Calculations on Y2GaSi2 (space group C2/m, no. 12) with r²SCAN yield an interband part of Im ε(ω) at a photon energy of 0.5 eV of 44, an interband part of Im ε(ω) at a photon energy of 0.75 eV of 38, an interband part of Im ε(ω) at a photon energy of 1 eV of 30, an interband part of Im ε(ω) at a photon energy of 1.25 eV of 25, an interband part of Im ε(ω) at a photon energy of 1.5 eV of 23 and an interband part of Im ε(ω) at a photon energy of 2 eV of 18.
Calculations on LaAg2SnSe4 (space group P2/m, no. 10) with r2SCAN+rVV10 yield a DOS-weighted average of E − E_F over occupied Sn 5s states of -6.35 eV, an occupation n_5p per Sn atom of 1.8, an occupation n_4p per Se atom of 4.7 and a DOS-weighted average of E − E_F over occupied Se 4p states of -2.82 eV.
With r2SCAN+rVV10, we obtain for LiZn2GaCl6 (space group C2/c, no. 15) a cell volume per atom of 25 A^3/atom.
Calculations on mu-Ta6Co7 with r²SCAN yield a volume scaling exponent of the magnetic moment of 4.23 and a bulk modulus (K) of 242 GPa.
Calculations on Cs3RbV2O7 (space group C2/m, no. 12) with r²SCAN yield an electron effective mass m* of 9.50 m0.
With r²SCAN, we obtain for ScHfPd3 (space group C2/m, no. 12) a ⟨V_Bader⟩(Sc) of 10.7 Å³, a ⟨V_Bader⟩(Hf) of 13.6 Å³ and a ⟨V_Bader⟩(Pd) of 20.5 Å³.
Calculations on Cu2Ti3Sb(PO4)6 (space group R3) with r2SCAN+U yield a cell volume per atom of 13 A^3/atom.
With r²SCAN, we obtain for Fe3RuIr12 (space group P4/mmm) a ⟨V_Bader⟩(Fe) of 9.1 Å³, a ⟨V_Bader⟩(Ru) of 12.2 Å³ and a ⟨V_Bader⟩(Ir) of 15.2 Å³.
With r²SCAN, we obtain for MgRu5Si4 (space group P4/mmm, no. 123) a Ru 4d partial density of states at the Fermi level per eV per Ru atom of 0.50 and a Si 3p partial density of states at the Fermi level per eV per Si atom of 0.099.
With r2SCAN+U, we obtain for NiSnF6 (space group R-3, no. 148) a bulk modulus of 30 GPa.
With r²SCAN, we obtain for ZrNb2Al (space group Cmcm, no. 63) a principal EFG component V_zz at the Zr site of 6.77 ×10²¹ V/m², a Zr quadrupolar asymmetry parameter η_Q of 0.41, a Zr NQCC (absolute value) of 28.8 MHz, a highest Zr NQR frequency of 8.38 MHz, a principal EFG component V_zz at the Al site of 1.61 ×10²¹ V/m² and an Al quadrupolar asymmetry parameter η_Q of 0.39.
Calculations on Cs2PaPu2Se6 (space group C2/m, no. 12) with r2SCAN+rVV10 yield a formation energy relative to the convex hull of 10 meV atom⁻¹, an E_coh per atom of 4.69 eV atom⁻¹, a mass per unit volume of 6.08 g/cm^3 and a spin-orbit-corrected formation energy per atom of -1.766 eV atom⁻¹.
Calculations on Y6MnSn2S14 (space group P3, no. 143) with r²SCAN yield a Pugh ratio (K/G) of 2.07, a P-wave velocity V_P of 5.04 km s⁻¹, a shear wave velocity of 2.73 km s⁻¹, an average sound velocity of 3.05 km s⁻¹, a Θ_D of 323 K and a κ_L,min of 0.74 W/m·K.
With r²SCAN, we obtain for Y3Au2Ga9 (space group Immm, no. 71) a C11 of 148 GPa, a C12 of 72.5 GPa, a C13 of 55.4 GPa, a C22 of 122 GPa, a C23 of 60.3 GPa and a C33 of 165 GPa.
Experiment gives La4Al5Br2 (Cmmm) a volume of 27.27 Å³/atom (diffraction). Calculations on La4Al5Br2 (space group Cmmm, no. 65) with r²SCAN yield a cell volume per atom of 28 A^3/atom.
Calculations on LaAgGe2S6 (space group C2/c) with r²SCAN yield a principal EFG component V_zz at the Ag site of -17.1 ×10²¹ V/m², an Ag quadrupolar asymmetry parameter η_Q of 0.08, a principal EFG component V_zz at the La site of -8.95 ×10²¹ V/m², a La quadrupolar asymmetry parameter η_Q of 0.53, a La NQCC (absolute value) of 44.6 MHz and a highest La NQR frequency of 9.27 MHz.
With r²SCAN, we obtain for Zr4Ir3 (space group R-3m, no. 166) a C_abs/V of a small sphere in water (400–700 nm) of 14 μm²/μm³ and a C_abs/V of a small sphere in water (700–1350 nm) of 5.7 μm²/μm³.
With r²SCAN, we obtain for V4ReRu (space group P4/mmm, no. 123) a V 3d partial density of states at the Fermi level per eV per V atom of 0.60, a Re 5d partial density of states at the Fermi level per eV per Re atom of 0.21 and a Ru 4d partial density of states at the Fermi level per eV per Ru atom of 0.28.
With r2SCAN+U, we obtain for CoFeP2O7 (space group P1) a C24 of 5.6 GPa, a C25 of 4.5 GPa, a C26 of 24.4 GPa, a C34 of 12.3 GPa, a C35 of 33.8 GPa and a C36 of 12.9 GPa.
With r²SCAN, we obtain for Nb6VRu (space group I4/mmm) a first-neighbor distance r(Nb–Ru) of 2.76 Å, a first-neighbor distance r(Nb–V) of 2.76 Å and a shortest Nb–Nb distance of 2.80 Å.
Calculations on K3CaZn2F9 (space group P-3m1, no. 164) with r²SCAN yield a principal EFG component V_zz at the Ca site of -0.94 ×10²¹ V/m², a Ca quadrupolar asymmetry parameter η_Q of 0.00, a Ca NQCC (absolute value) of 0.925 MHz, a highest Ca NQR frequency of 0.198 MHz, a principal EFG component V_zz at the Zn site of 0.25 ×10²¹ V/m² and a Zn quadrupolar asymmetry parameter η_Q of 0.00.
Calculations on Ca2MgCu4 (space group I4/mcm, no. 140) with r²SCAN yield a bandwidth of hyperbolic dispersion of 0.00 eV and an avg. Im ε_inter for λ from 800 to 2500 nm of 39.
Calculations on Ba2AgAuAs2 (space group P-6m2) with r2SCAN+rVV10 yield a fraction of incident sunlight absorbed by an opaque specimen of 61 %, a visible light transmission (VLT) through a 10 nm film of 26 %, a bandwidth of hyperbolic dispersion of 0.00 eV and an avg. Im ε_inter for λ from 800 to 2500 nm of 5.9.
Calculations on Tl2TeI2Cl4 (space group I4/m) with r2SCAN+rVV10 yield an I NQCC (absolute value) of 799 MHz, a highest I NQR frequency of 240 MHz, a principal EFG component V_zz at the Cl site of 16.0 ×10²¹ V/m², a Cl quadrupolar asymmetry parameter η_Q of 0.14, a Cl NQCC (absolute value) of 31.7 MHz and a highest Cl NQR frequency of 15.9 MHz.